Calculated properties

Task: estimate the r²SCAN result for LaIrSbO in P4/nmm.
Answer: absolute value of the nuclear quadrupole coupling constant of iridium 106 MHz and highest pure quadrupole resonance frequency of iridium 53.1 MHz

Q: What does r2SCAN + SOC give for SrFeGaP in P4/nmm?
A: The m_orb(Fe) for M ∥ [1 −1 0] is 0.058 μ_B and the local orbital moment on Fe for spin quantisation along the c axis is 0.051 μ_B.

Q: What does HSE06 + SOC give for holes in YScO3 in P63cm?
A: The maximum PF/τ at 600 K is 24 ×10¹⁰ W/(m K² s) and the maximum PF/τ at 900 K is 26 ×10¹⁰ W/(m K² s).

Task: estimate the r²SCAN result for monoclinic AsFMg2O4 in Cc.
Answer: hole–LO-phonon Fröhlich coupling αh 10.8

Task: estimate the r2SCAN+rVV10 result for triclinic AlGaSe3TeZn in P1.
Answer: Zn a-axis RMS displacement at 298 K 0.115 Å, rms vibrational amplitude of Zn in the b direction at 298 K 0.114 Å, rms displacement of Zn along c at 298 K 0.115 Å, Ga a-axis RMS displacement at 298 K 0.109 Å, rms vibrational amplitude of Ga in the b direction at 298 K 0.110 Å and rms displacement of Ga along c at 298 K 0.099 Å

Task: estimate the r²SCAN result for orthorhombic GeHgNa2O4 in Pmn21.
Answer: Vzz(Hg) 10.1 ×10²¹ V/m² and mercury electric field gradient (EFG) asymmetry parameter 0.80

Task: estimate the r²SCAN result for Sr3Ir2In3 in C2/m.
Answer: Vzz(Ir) 15.5 ×10²¹ V/m², iridium electric field gradient (EFG) asymmetry parameter 0.29, absolute value of the nuclear quadrupole coupling constant of iridium 305 MHz and highest pure quadrupole resonance frequency of iridium 155 MHz

Task: estimate the r²SCAN result for a complex of a substitutional P impurity at the Ge site and a substitutional Al impurity at the Ge site (PGe–AlGe) in α-quartz GeO2 in P3121.
Answer: (0/1+) level relative to the valence band maximum 0.23 eV

Q: What does revPBE give for LiI in Fm-3m (remark: without LO-TO splitting)?
A: The top zone-centre optical mode is 89 cm⁻¹.
Measurements on LiI (Fm-3m) find a highest zone-centre phonon of 144 cm⁻¹ (film, far-infrared transmission).

Task: estimate the r²SCAN result for Ni3Pt2 in R-3m.
Answer: reflectance at 450 nm 68 %, reflectance at 550 nm 72 %, reflectance at 633 nm 74 % and reflectance at 650 nm 74 %

Task: estimate the r²SCAN result for the 189Os Mössbauer spectrum of tetragonal EuMnOsP2 in I-4m2.
Answer: Mössbauer quadrupole coupling of osmium 6.61 mm/s, Vzz(Os) 9.27 ×10²¹ V/m² and osmium electric field gradient (EFG) asymmetry parameter 0.33

Task: estimate the r²SCAN result for Ba2EuTaO6 in R-3 (at 300 K).
Answer: wavenumber below which vibrational modes carry 50% of the heat current 105 cm⁻¹ and wavenumber below which vibrational modes carry 90% of the heat current 330 cm⁻¹

Task: estimate the r2SCAN with HSE06 band edges result for Sb on Ge's site in titanite-type CaGe2O5 in C2/c (site 4a at 0 0 0, in the growth that favours it most).
Answer: formation energy with the Fermi level at midgap -0.33 eV

Task: estimate the r²SCAN result for orthorhombic AuGa2Mg in Cmcm.
Answer: absolute value of the nuclear quadrupole coupling constant of gold 59.6 MHz and highest pure quadrupole resonance frequency of gold 29.9 MHz

Q: What does r2SCAN with HSE06 band edges give for the W self-interstitial (W_i) in alpha-La2O9W2 (in the growth that favours it most)?
A: The formation energy in the +6 charge state with the Fermi level at the valence band maximum is -14.68 eV, the formation energy in the +5 charge state with the Fermi level at the valence band maximum is -12.52 eV, the formation energy in the +3 charge state with the Fermi level at the valence band maximum is -7.15 eV, the formation energy in the +2 charge state with the Fermi level at the valence band maximum is -4.03 eV, the formation energy in the +1 charge state with the Fermi level at the valence band maximum is -0.37 eV and the formation energy in the 0 charge state with the Fermi level at the valence band maximum is 3.36 eV.

Q: What does r²SCAN give for the 197Au Mössbauer spectrum of hexagonal AuCu2Mg3Y3 in P-62m?
A: The quadrupole splitting (QS) at the Au site is 0.69 mm/s, the Vzz(Au) is 6.48 ×10²¹ V/m² and the gold electric field gradient (EFG) asymmetry parameter is 0.00.